formula; space group; system; theory; remark; result; experimental value
Cu; I4/mmm; -; PET-OMat-S (machine-learned potential); doubtful: the cell is unstable against strain in DFT; "second-order elastic constant C11 129.9 GPa; second-order elastic constant C12 159.4 GPa; second-order elastic constant C13 139.3 GPa; second-order elastic constant C33 162.1 GPa; second-order elastic constant C44 90.46 GPa"; -
cubic CsPbBr3; Pm-3m; +3% uniaxial strain along [110], other dimensions held; DFT-r2SCAN; -; "orientationally averaged effective hole mass (harmonic average) 0.191 m0; strain energy Es 3.418 meV/atom; σ_uniaxial (tensile > 0) 0.913 GPa"; unstrained CsPbBr3 (Pnma): hole mass = 0.26 m_e (angle-resolved photoelectron spectroscopy)
orthorhombic W3Hf5Si6Ge2; Pmm2; uniaxial [010] strain of -1.2%; DFT-PBEsol; -; volume per atom 16.5 A^3/atom; -
Tl3Al3P3SbAs2; P31m; at 8 GPa; PET-MAD-S 1.6 (machine-learned potential); -; volume per atom 23.6 A^3/atom; -